DFT-PBEsol gives half-Heusler NiSbY a volume of 20.5 Å³ per atom. When it is measured, the volume is 20.96 Å³/atom (diffraction).
DFT-PBEsol gives Sr3Ca3HfO8 [C2/m] (+2% uniaxial strain along [001], other dimensions held) a mean electron mass of 0.67 electron masses.
rVV10 predicts that S3SeTiW [R3m, rhombohedral] has a density of states within about 0.2 eV of the Fermi level of 0.427 states/eV per atom, a shear modulus (Hill average) of 28.22 GPa, a Young's modulus (Hill average) of 71.73 GPa, an elastic constant C11 of 172.2 GPa, an elastic constant C12 of 52.08 GPa and an elastic constant C13 of 14.65 GPa.
PET-OMat-S (machine-learned potential) predicts that Ag2Cu2Rh3 [Amm2, orthorhombic] has an energy of formation of 0.14 eV per atom.
HSE12s predicts that AlInPSb [P21/m, monoclinic] (+2% biaxial strain in the (001) plane, other dimensions held) has a density of states within about 0.2 eV of the Fermi level of 0.243 states/eV per atom, an energy relative to the unstrained cell of 7.465 meV/atom and a mean in-plane stress, positive in tension of 2.468 GPa.
r2SCAN+rVV10 predicts that Mo2Se3Te5W2 [P3m1, trigonal] (-4.5% biaxial strain in the (0001) plane) has a lattice constant a of 3.299 Å, a lattice constant c of 28.22 Å, a density of 8.955 g/cm³, a mean distance to the nearest neighbour of 2.608 Å, a shortest distance from W to its first shell of neighbours of 2.525 Å and a longest distance from W to its first shell of neighbours of 2.701 Å.
vdW-DF-C09 gives Li2SnTe3 [Imm2, orthorhombic] a volume of 32.3 Å³ per atom.
r2SCAN+D3(BJ) predicts that C34H42N6NiS4 [P-1, triclinic] (at 1.5 GPa) has a lowest optical phonon at the zone centre (negative if imaginary) of 38.14 cm⁻¹.